1. TiSiO₄ (titanium orthosilicate) in F4̄3m, P = 4 GPa: GW (G0W0 from PBE) computed min. direct gap 7.221 eV
2. SiGe in Cc, -2% biaxial strain in the (010) plane: HSE06@PBE computed min. direct gap 0.747 eV
3. MgNaAs in P4/nmm, +0.75% uniaxial deformation along [001]: GGA-PBE computed min. direct gap 0.929 eV
4. MgGeN2 in P3m1, +3% uniaxial strain along [0001]: GW (G0W0 from PBE) computed min. direct gap 1.274 eV [lab value: MgGeN2 (Pna21): band gap = 4.28 eV (film, optical transmittance)]
5. ordered Sc₀.₅In₀.₂₅Al₀.₂₅N in R3̄m: GGA-PBEsol computed min. direct gap 2.052 eV
6. SnCSi₆ in P4̄2m, (001)-plane biaxial strain: -1.5%: LAK (remark: doubtful: the gap is so narrow that the bands may be crossed or inverted) computed min. direct gap 0.300 eV
7. Ga₃AsP₂O₁₂ in C2, under biaxial strain of +1.6% in the (001) plane, other dimensions fixed: r²SCAN computed min. direct gap 4.567 eV
8. ReSSe in P1̄: HSE06@PBE computed min. direct gap 1.721 eV [lab value: ReSSe (alloy, P-1): optical gap = 1.39 eV (exciton peak in optical absorption)]
9. GaAlN2 in P3m1, -1.5% biaxial strain in the (0001) plane, other dimensions held: HSE06@PBE computed min. direct gap 3.886 eV
10. ordered Cs₀.₅K₀.₅Cl in R3̄m, P = 2 GPa: GW (G0W0 from PBEsol) computed min. direct gap 7.858 eV
11. TaCsS₃ in P6₃mc, (0001)-plane biaxial strain: +1%: rev-vdW-DF2 computed min. direct gap 0.493 eV
12. LiAlH₄ (lithium alanate) in P4̄3m, under biaxial strain of +1.5% in the (110) plane, other dimensions fixed: GW (G0W0 from PBE) computed min. direct gap 7.708 eV